First-principles data

| formula | symmetry | system | method | remark | result | observed |
|---|---|---|---|---|---|---|
| C8H6S2 | P21/c, No. 14 | - | r2SCAN+D3(BJ) | - | lattice constant b 5.797 Å; density 1.509 g/cm³; mean distance to the nearest neighbour 1.197 Å; β of the conventional cell 108.5 °; shortest distance from C to its first shell of neighbours 1.078 Å; longest distance from C to its first shell of neighbours 1.438 Å | a = 7.734, b = 5.729, c = 8.933 Å (single crystal, 133 K, single-crystal X-ray diffraction, on the paper's own axes) |
| C18H10F2N2O4 | P21/c, No. 14 | - | rVV10 | doubtful | lattice constant b 3.689 Å; shortest distance from F to its first shell of neighbours 1.371 Å; longest distance from F to its first shell of neighbours 1.371 Å | - |
| C7H10O5 | P21, No. 4 | at 1 GPa | r2SCAN+D3(BJ) | doubtful: two programs disagree under rVV10 | lattice constant b 7.548 Å; change in volume -6.314 % | - |
| Sr2PdAuIn4 | Amm2 | - | DFT-r2SCAN | - | lattice constant b 4.589 Å; density 7.711 g/cm³; mean distance to the nearest neighbour 2.901 Å | - |
| C3H3BrN2O3 | P21/m | - | HSE06+D3 | doubtful: two programs disagree under rVV10 | lattice constant b 6.386 Å | - |
| CuAgC8N6 | Cm | - | r2SCAN+D3(BJ) | - | lattice constant b 7.871 Å; lattice constant c 5.974 Å; density 2.580 g/cm³; mean distance to the nearest neighbour 1.299 Å; β of the conventional cell 118.7 ° | - |
| HNiSe2 | Pmn21, No. 31 | - | r2SCAN+rVV10 | doubtful: two programs disagree under rev-vdW-DF2 | lattice constant b 7.625 Å | - |
| AuF4Pt | C2/m, No. 12 | - | DFT-PBEsol | doubtful | lattice constant b 6.593 Å; lattice constant c 4.322 Å; mean distance from the Au site to its 6 nearest neighbours 2.388 Å | - |
| Zn2OCl2 | Fddd | - | DFT-PBEsol | doubtful | lattice constant b 9.890 Å | - |
| C28H22O2S4 | P21/c | at 2 GPa | r2SCAN+D3(BJ) | doubtful: two programs disagree under rVV10 | lattice constant b 5.194 Å | C28H22O2S4 (P21/c): a = 10.771, b = 5.514, c = 20.877 Å (single crystal, 293 K, single-crystal X-ray diffraction, on the paper's own axes) |
| HfTe5 | Cmcm, No. 63 | under uniaxial strain of -1.5% in the [001] direction | r2SCAN+D3(BJ) | doubtful | lattice constant b 14.73 Å | HfTe5 (Cmcm): a = 3.964, b = 14.443, c = 13.684 Å (10 K, powder diffraction, on the paper's own axes) |
| C4H10O | P1, No. 1 | - | rVV10 | doubtful | lattice constant b 5.443 Å; lattice constant c 8.720 Å | a = 5.101, b = 5.531, c = 9.032 Å (110 K, powder X-ray diffraction, on the paper's own axes) |
| C6H9FO4 | P212121 | at 2 GPa | r2SCAN+D3(BJ) | - | lattice constant b 7.925 Å; lattice constant c 11.06 Å; density 1.754 g/cm³; mean distance to the nearest neighbour 1.126 Å; shortest distance from H to its first shell of neighbours 0.982 Å; longest distance from H to its first shell of neighbours 1.093 Å | C6H9FO4 (P212121): a = 7.357, b = 8.286, c = 11.789 Å (150 K, diffraction, on the paper's own axes) |
| C52H32N6 | P-1, No. 2 | - | rVV10 | - | lattice constant b 8.666 Å; lattice constant c 14.50 Å; density 1.352 g/cm³; mean distance to the nearest neighbour 1.171 Å; shortest distance from N to its first shell of neighbours 1.332 Å; longest distance from N to its first shell of neighbours 1.432 Å | a = 8.654, b = 8.868, c = 14.316 Å (single crystal, 295 K, single-crystal X-ray diffraction, on the paper's own axes) |
| C2H4FNO | P-1, No. 2 | - | r2SCAN+D3(BJ) | - | lattice constant b 5.040 Å; density 1.680 g/cm³; mean distance to the nearest neighbour 1.139 Å | a = 5.103, b = 5.343, c = 6.901 Å (X-ray diffraction, on the paper's own axes) |
| CdHgSe4Tl4 | P2/m, No. 10 | - | DFT-PBEsol | doubtful | lattice constant b 4.114 Å | - |
| C10H8N2S | P-1, No. 2 | - | r2SCAN+D3(BJ) | doubtful: two programs disagree under rVV10 | lattice constant b 8.108 Å | a = 5.628, b = 8.359, c = 10.3 Å (120 K, X-ray diffraction, on the paper's own axes) |
| C6H9N3O2 | P21, No. 4 | - | rVV10 | doubtful | lattice constant b 7.133 Å | a = 5.165, b = 7.232, c = 9.496 Å (single crystal, 5 K, single-crystal X-ray diffraction, on the paper's own axes) |
| CsF4Sb | C2, No. 5 | - | DFT-r2SCAN | - | lattice constant b 4.954 Å; lattice constant c 6.852 Å; density 4.222 g/cm³; mean distance to the nearest neighbour 2.162 Å; β of the conventional cell 106.2 ° | - |
| C24H56BiI9N4 | P-1, No. 2 | under uniaxial strain of +1.5% in the [010] direction | DFT-HSE06 | - | lattice constant b 10.84 Å; density 2.218 g/cm³; mean distance to the nearest neighbour 1.271 Å; shortest distance from C to its first shell of neighbours 1.089 Å; longest distance from C to its first shell of neighbours 1.097 Å; mean transverse strain -0.589 % | C24H56BiI9N4 (P-1): a = 8.535, b = 10.204, c = 14.076 Å (290 K, X-ray diffraction, on the paper's own axes) |
| C18H18Br2N2O2 | P-1, No. 2 | at 1 GPa | r2SCAN+D3(BJ) | doubtful: two programs disagree under rVV10 | lattice constant b 8.072 Å | C18H18Br2N2O2 (P-1): a = 4.946, b = 8.66, c = 10.729 Å (single crystal, 296 K, single-crystal X-ray diffraction, on the paper's own axes) |
| C18H16S2 | P21/c, No. 14 | - | r2SCAN+D3(BJ) | doubtful: two programs disagree under rVV10 | lattice constant b 7.885 Å | - |
| C2H9N4O4As | Cc | at 1 GPa | r2SCAN+D3(BJ) | doubtful: two programs disagree under rVV10 | lattice constant b 6.556 Å; lattice constant c 16.03 Å; change in volume -4.984 % | - |
| CH7Ga3O | P-1, No. 2 | - | rVV10 | - | lattice constant b 6.820 Å; lattice constant c 8.622 Å; density 2.331 g/cm³; mean distance to the nearest neighbour 1.506 Å; shortest distance from H to its first shell of neighbours 1.553 Å; longest distance from H to its first shell of neighbours 1.758 Å | - |
| C10H24N2NiO6 | C2, No. 5 | at 1 GPa | r2SCAN+rVV10 | doubtful: two programs disagree under rVV10 | lattice constant b 6.090 Å; change in volume -6.794 % | C10H24N2NiO6 (C2): a = 9.85, b = 6.428, c = 13.097 Å (single crystal, 150 K, single-crystal X-ray diffraction, on the paper's own axes) |
| SbN2F5 | Immm | - | HSE06+D3 | doubtful: two programs disagree under rev-vdW-DF2 | lattice constant b 7.790 Å; lattice constant c 8.888 Å | - |
| C10H8BrAs3O2 | P21/m | - | r2SCAN+D3(BJ) | doubtful | lattice constant b 6.815 Å | - |
| C3H6N8O6 | P-1, No. 2 | - | r2SCAN+D3(BJ) | doubtful: two programs disagree under rVV10 | lattice constant b 7.516 Å | a = 6.401, b = 7.644, c = 10.107 Å (single crystal, 298 K, single-crystal X-ray diffraction, on the paper's own axes) |
| Au5Mn3 | Cmmm, No. 65 | at 6 GPa | DFT-r2SCAN | doubtful | lattice constant b 8.491 Å | - |
| urea phase IV (CH4N2O) | - | at 0.5 GPa | r2SCAN+D3(BJ) | - | lattice constant b 7.260 Å; lattice constant c 4.676 Å; density 1.604 g/cm³; mean distance to the nearest neighbour 1.072 Å | - |
| C4H8N3O4As | P1, No. 1 | - | HSE06+D3 | doubtful: two programs disagree under rVV10 | lattice constant b 6.425 Å | - |